First-principles data

- GaBP2 (P3m1), +3% biaxial strain in the (0001) plane: GGA-PBEsol elastic constant C33 283.2 GPa, elastic constant C44 63.80 GPa, E(ε) − E(0) 20.49 meV per atom, mean in-plane normal stress in the tension-positive convention 6.939 GPa, Poisson's ratio from the Hill-averaged bulk and shear moduli 0.182, isotropic aggregate VP 7.247 km/s
- rhombohedral Ni3Sc2S2 (R-3m, rhombohedral): GGA-PBEsol elastic constant C33 170.4 GPa, elastic constant C44 66.67 GPa, Poisson's ratio from the Hill-averaged bulk and shear moduli 0.298, isotropic aggregate VP 5.709 km/s, isotropic aggregate VS 3.062 km/s, elastic-constant Debye temperature TD 417.3 K
- hcp Y: r²SCAN elastic constant C33 75.78 GPa, elastic constant C44 22.98 GPa, Drude plasma energy ħω_p averaged over directions 3.924 eV, ωp (basal plane) 3.216 eV, c-axis unscreened plasma energy 5.051 eV, direction-averaged ρλ 10.73 10⁻¹⁶ Ω m²; vs expt.: C33 = 76.9 GPa, C44 = 24.3 GPa (hcp, 300 K)
- trigonal Zr2NbCN2 (P3m1, trigonal): r²SCAN elastic constant C33 459.1 GPa, elastic constant C44 195.0 GPa, Poisson's ratio from the Hill-averaged bulk and shear moduli 0.235, isotropic aggregate VP 8.219 km/s, isotropic aggregate VS 4.839 km/s, elastic-constant Debye temperature TD 700.1 K
- Nb3W3Al2 (R32): GGA-PBEsol elastic constant C33 317.4 GPa, elastic constant C44 118.4 GPa, Poisson's ratio from the Hill-averaged bulk and shear moduli 0.300, isotropic aggregate VP 5.508 km/s, isotropic aggregate VS 2.943 km/s, elastic-constant Debye temperature TD 388.1 K
- TaNbMo (P3m1): GGA-PBEsol elastic constant C33 259.4 GPa, elastic constant C44 78.95 GPa, Drude plasma energy ħω_p averaged over directions 7.598 eV, ωp (basal plane) 7.564 eV, c-axis unscreened plasma energy 7.665 eV, direction-averaged ρλ 5.749 10⁻¹⁶ Ω m²
- rhombohedral ordered Sc0.5Al0.5N (R-3m, rhombohedral): GGA-PBEsol elastic constant C33 509.7 GPa, elastic constant C44 143.7 GPa, Poisson's ratio from the Hill-averaged bulk and shear moduli 0.220, isotropic aggregate VP 10.24 km/s, isotropic aggregate VS 6.137 km/s, elastic-constant Debye temperature TD 946.6 K
- VTaNbC3 (I4mm): GGA-PBEsol elastic constant C33 656.9 GPa, elastic constant C44 174.6 GPa, Poisson's ratio from the Hill-averaged bulk and shear moduli 0.224, isotropic aggregate VP 7.947 km/s, isotropic aggregate VS 4.740 km/s, elastic-constant Debye temperature TD 716.1 K
- hexagonal Be (P63/mmc, hexagonal), under 6 GPa pressure: GGA-PBE elastic constant C33 423.4 GPa, elastic constant C44 177.1 GPa, Poisson's ratio from the Hill-averaged bulk and shear moduli 0.077, isotropic aggregate VP 13.70 km/s, isotropic aggregate VS 9.275 km/s, elastic-constant Debye temperature TD 1535 K; vs expt.: Be (P63/mmc) at ambient pressure: C33 = 336.4 GPa (single crystal, 298 K, adiabatic), C44 = 162.5 GPa (single crystal, 298 K, adiabatic), Poisson's ratio = 0.08, longitudinal speed of sound = 12890 m/s (293 K), transverse speed of sound = 8.88 km/s (polycrystal, 295 K); Be (hcp, P63/mmc) at ambient pressure: Debye temperature = 1440 K
- collapsed tetragonal CaFe2As2 (I4/mmm, tetragonal): GGA-PBEsol elastic constant C33 128.0 GPa, elastic constant C44 63.77 GPa, Poisson's ratio from the Hill-averaged bulk and shear moduli 0.235, isotropic aggregate VP 5.531 km/s, isotropic aggregate VS 3.254 km/s, elastic-constant Debye temperature TD 427.9 K; vs expt.: Debye temperature = 267 K (single crystal, calorimetric, relaxation calorimetry)
- trigonal BaAlSiH (P3m1, trigonal): GGA-PBEsol elastic constant C33 64.55 GPa, elastic constant C44 44.54 GPa, Poisson's ratio from the Hill-averaged bulk and shear moduli 0.193, isotropic aggregate VP 5.246 km/s, isotropic aggregate VS 3.235 km/s, elastic-constant Debye temperature TD 389.1 K
- wurtzite CdS: GGA-PBEsol elastic constant C33 95.86 GPa, elastic constant C44 14.99 GPa, Poisson's ratio from the Hill-averaged bulk and shear moduli 0.372, isotropic aggregate VP 4.188 km/s, isotropic aggregate VS 1.893 km/s, elastic-constant Debye temperature TD 217.8 K; vs expt.: C33 = 94.1 GPa (hexagonal, single crystal, 298 K), C44 = 14.89 GPa (quoted from Bolef et al.), Poisson's ratio = 0.364 (isotropic average of measured elastic constants), longitudinal speed of sound = 4.24 km/s (wurtzite), transverse speed of sound = 1.79 km/s, Debye temperature = 215 K (wurtzite, calorimetric, low-temperature limit)
- hexagonal TaReMoP3 (P-6, hexagonal): GGA-PBEsol elastic constant C33 496.8 GPa, elastic constant C44 186.8 GPa, Drude plasma energy ħω_p averaged over directions 2.963 eV, ωp (basal plane) 2.531 eV, c-axis unscreened plasma energy 3.677 eV, direction-averaged ρλ 25.64 10⁻¹⁶ Ω m²
- tetragonal RuCoNiAl3 (P4mm, tetragonal): GGA-PBEsol elastic constant C33 336.2 GPa, elastic constant C44 126.4 GPa, Drude plasma energy ħω_p averaged over directions 4.061 eV, ωp (basal plane) 4.365 eV, c-axis unscreened plasma energy 3.371 eV, direction-averaged ρλ 15.47 10⁻¹⁶ Ω m²
- wurtzite ZnO (P63mc, hexagonal): GGA-PBEsol elastic constant C33 216.3 GPa, elastic constant C44 35.28 GPa, Poisson's ratio from the Hill-averaged bulk and shear moduli 0.377, isotropic aggregate VP 5.903 km/s, isotropic aggregate VS 2.624 km/s, elastic-constant Debye temperature TD 387.3 K; vs expt.: C33 = 221 GPa (hexagonal, single crystal, 293 K, ultrasonic), C44 = 42.5 GPa (hexagonal (6mm), single crystal), Poisson's ratio = 0.36 (polycrystal, 298 K), longitudinal speed of sound = 6400 m/s (hexagonal, point group 6mm, single crystal, extensional mode), transverse speed of sound = 2.945 km/s (300 K), Debye temperature = 416 K (wurtzite, calorimetric, low-temperature limit)
- CuAlSe2 (R-3m): GGA-PBEsol elastic constant C33 251.9 GPa, elastic constant C44 3.46 GPa, Poisson's ratio from the Hill-averaged bulk and shear moduli 0.379
- tetragonal B2AsBi (P-4m2, tetragonal): GGA-PBEsol elastic constant C33 201.4 GPa, elastic constant C44 100.4 GPa, Poisson's ratio from the Hill-averaged bulk and shear moduli 0.179, isotropic aggregate VP 5.403 km/s, isotropic aggregate VS 3.378 km/s, elastic-constant Debye temperature TD 433.6 K
- Zr2VCN2 (I4mm): GGA-PBEsol (remark: doubtful) elastic constant C33 554.3 GPa, elastic constant C44 124.7 GPa, Drude plasma energy ħω_p averaged over directions 4.904 eV, ωp (basal plane) 5.569 eV, c-axis unscreened plasma energy 3.182 eV, direction-averaged ρλ 9.210 10⁻¹⁶ Ω m²
- Hf2TiCN2 (P-3m1): r²SCAN elastic constant C33 497.8 GPa, elastic constant C44 197.9 GPa, Drude plasma energy ħω_p averaged over directions 5.837 eV, ωp (basal plane) 5.955 eV, c-axis unscreened plasma energy 5.596 eV, direction-averaged ρλ 9.815 10⁻¹⁶ Ω m²
- trigonal ordered Ga0.75Al0.25P (P3m1, trigonal): GGA-PBEsol elastic constant C33 185.0 GPa, elastic constant C44 40.27 GPa, Poisson's ratio from the Hill-averaged bulk and shear moduli 0.255, Vickers hardness (empirical model) 7.542 GPa, isotropic aggregate VP 6.401 km/s, isotropic aggregate VS 3.673 km/s
- trigonal PbSb2O6 (P-31m, trigonal): GGA-PBEsol elastic constant C33 102.3 GPa, elastic constant C44 40.49 GPa, Poisson's ratio from the Hill-averaged bulk and shear moduli 0.305, isotropic aggregate VP 4.880 km/s, isotropic aggregate VS 2.586 km/s, elastic-constant Debye temperature TD 351.3 K
- hexagonal SrAgP (P63/mmc, hexagonal): GGA-PBEsol elastic constant C33 79.36 GPa, elastic constant C44 35.23 GPa, Poisson's ratio from the Hill-averaged bulk and shear moduli 0.240, isotropic aggregate VP 4.580 km/s, isotropic aggregate VS 2.677 km/s, elastic-constant Debye temperature TD 312.9 K
- wurtzite SiC: GGA-PBEsol elastic constant C33 546.0 GPa, elastic constant C44 150.1 GPa, Poisson's ratio from the Hill-averaged bulk and shear moduli 0.175, Vickers hardness (empirical model) 27.89 GPa, isotropic aggregate VP 12.07 km/s, isotropic aggregate VS 7.572 km/s; vs expt.: SiC (phase not stated): Poisson's ratio = 0.17 (dense ceramic), Vickers hardness = 2600 kgf/mm², longitudinal speed of sound = 12200 m/s (ceramic, ultrasonic pulse-echo), transverse speed of sound = 7220 m/s (ceramic, sintered, high density plate, ultrasound)
- rhombohedral MgGeN2 (R3m, rhombohedral): GGA-PBEsol elastic constant C33 300.9 GPa, elastic constant C44 52.17 GPa, Poisson's ratio from the Hill-averaged bulk and shear moduli 0.284, isotropic aggregate VP 7.313 km/s, isotropic aggregate VS 4.018 km/s, elastic-constant Debye temperature TD 583.0 K